DFT results

2H-TaSe2 in P63/mmc / r2SCAN+rVV10 / average volume per atom 22.3 Å^3/atom; vs experiment: volume = 21.58 Å³/atom (diffraction)